Simulation summary

wurtzite CdTe (P63mc), +1% biaxial strain in the (0001) plane; revPBE (remark: without LO-TO splitting); highest Γ-point phonon frequency: 132 cm⁻¹ [lab value: unstrained CdTe (F-43m): highest zone-centre phonon = 141 cm⁻¹ (Raman scattering)]
Na2Sn2O3 (R-3m, no. 166); PBEsol; average electron effective mass: 0.30 mₑ
CdFeOS (R3m); WC; DOS near EF (about ±0.2 eV): 0.707 states/eV per atom; mean Fermi speed: 1.897 10⁵ m/s; spin polarization near the Fermi level: -53.00 %; maximum atom-resolved spin moment: 3.229 μ_B
cubic LaAlO3 (Pm-3m, no. 221), ε_biax = -1% in the (111) plane; PET-OMAD-S (machine-learned potential); volume per atom: 11 A^3/atom [lab value: unstrained LaAlO3 (Pm-3m): volume = 11.08 Å³/atom (diffraction)]
SrCaPI (Pmm2, no. 25), external pressure of 3 GPa; HSE06; calculated direct gap Eg,dir: 1.933 eV
La2ScLuO6 (P3m1, no. 156); SevenNet-0 (machine-learned potential) (remark: without LO-TO splitting); highest Γ-point phonon frequency: 642 cm⁻¹
ZrTi3Si2Ge2 (Pm, no. 6), ε_biax = -0.5% in the (001) plane; r2SCAN; maximum first-shell Ge–neighbour separation r_max: 2.867 angstrom; εzz (z normal to the (001) plane): 0.458 %
In4AlP2Sb3 (R3m), +1.5% biaxial strain in the (0001) plane; MACE-MPA-0 (machine-learned potential); E_strained − E_unstrained: 3.894 meV atom⁻¹; mean biaxial stress (tension positive): 1.346 GPa
VW2 (Fmmm), -1.6% biaxial strain in the (001) plane; r2SCAN; DOS near EF (about ±0.2 eV): 0.527 states/eV per atom; mean Fermi speed: 6.488 10⁵ m/s
Mg2Zn3O5 (Cm, no. 8), +0.5% [100] uniaxial strain; rigid-ion Morse (force field); volume per atom: 12 A^3/atom
HfTi3C2N2 (Pmm2, no. 25); PET-OMAD-S (machine-learned potential) (remark: without LO-TO splitting); highest Γ-point phonon frequency: 700 cm⁻¹
InGa3P4 (R3m, no. 160), ε_biax = +1.5% in the (0001) plane; MS2; directional harmonic mean hole mass ⟨1/mh*⟩⁻¹: 0.259 mₑ
khatyrkite (Al2Cu); MACE-MPA-0 (machine-learned potential); E_form: -0.2 eV atom⁻¹ [lab value: formation enthalpy = -40.2 kJ/mol, or -0.139 eV/atom (θ)]
GeSi5N8 (I-4, no. 82); HSE06; calculated Eg: 5.1 eV
TlInSe2 (I4/mcm, no. 140); GW (G0W0 from PBE); calculated Eg: 0.9 eV [lab value: band gap = 1.2 eV (indirect)]
SnHfSi2O8 (Pm, no. 6); PBEsol; volume per atom: 10 A^3/atom
La2Ag3Au3Al4 (Amm2); MACE-MPA-0 (machine-learned potential) (remark: without LO-TO splitting); highest Γ-point phonon frequency: 319 cm⁻¹
TaMo3S8 (Imm2, no. 44); vdW-DF; volume per atom: 20 A^3/atom
GeSi9C4 (Cm, no. 8); AM05 (remark: doubtful: it includes the strain energy of another functional's geometry); E_form: 0.2 eV atom⁻¹
MnRhGe (P-62m, no. 189), -3% [1-100] uniaxial strain; PBEsol; unit-cell edge length a: 6.345 angstrom; c-axis lattice parameter: 3.616 angstrom; theoretical density: 8.945 g/cm^3; mean nearest-neighbor separation: 2.480 angstrom; shortest Rh nearest-neighbour distance: 2.404 angstrom; maximum first-shell Rh–neighbour separation r_max: 2.452 angstrom [lab value: unstrained MnRhGe (C22 type, P-62m): a = 6.55, c = 3.56 Å]
Co3GeSi2 (Cmmm); PBEsol; maximum first-shell Si–neighbour separation r_max: 2.836 angstrom
InGa4P5 (Imm2, no. 44), uniaxial strain ∥ [100]: +4.5%, transverse dimensions constant; PBE; mean nearest-neighbor separation: 2.417 angstrom; shortest P nearest-neighbour distance: 2.397 angstrom; maximum first-shell P–neighbour separation r_max: 2.578 angstrom
MoPt2Si3 (Pmc2_1, no. 26), uniaxial strain ∥ [100]: +3%, transverse dimensions constant; PBEsol; DOS near EF (about ±0.4 eV): 0.217 states/eV per atom; E_strained − E_unstrained: 12.80 meV atom⁻¹; σ_uniaxial (tensile > 0): 9.233 GPa
In4S3Se3 (P2/m, no. 10); PBEsol+D3(BJ) (remark: doubtful: it includes the strain energy of another functional's geometry); E_form: -0.6 eV atom⁻¹
SrAgBi (P63/mmc), +2.25% shear strain between [11-20] and [0001]; LDA; calculated Eg: 0.0 eV
MgPb2Se2Te (Imm2, no. 44); PBE0@PBE; calculated Eg: 1.7 eV
fcc Co; RPBE; volume per atom: 11 A^3/atom [lab value: volume = 11.17 Å³/atom (diffraction)]
rhombohedral BaTiO3 (R3m, no. 160), ε_biax = -2.4% in the (0001) plane; PET-OMat-S+D3(BJ) (machine-learned potential); E_strained − E_unstrained: 15.56 meV atom⁻¹; mean biaxial stress (tension positive): -8.375 GPa
Cd2AsI (R-3m, no. 166), ε_biax = -2% in the (10-10) plane; PBEsol; unit-cell edge length a: 4.185 angstrom; c-axis lattice parameter: 20.59 angstrom; theoretical density: 6.950 g/cm^3; mean nearest-neighbor separation: 2.834 angstrom; shortest I nearest-neighbour distance: 3.146 angstrom; maximum first-shell I–neighbour separation r_max: 3.261 angstrom
Ba2InTaO6 (P4/mmm, no. 123); PBE (remark: doubtful); directional harmonic mean hole mass ⟨1/mh*⟩⁻¹: 0.659 mₑ
PbMg2SeTe2 (Imm2, no. 44), uniaxial strain ∥ [010]: +2%, transverse dimensions constant; PBEsol (remark: doubtful); average electron effective mass: 0.31 mₑ
HfZr3O8 (I-42m, no. 121), ε_biax = +0.8% in the (110) plane; PBE (remark: doubtful); directional harmonic mean hole mass ⟨1/mh*⟩⁻¹: 1.293 mₑ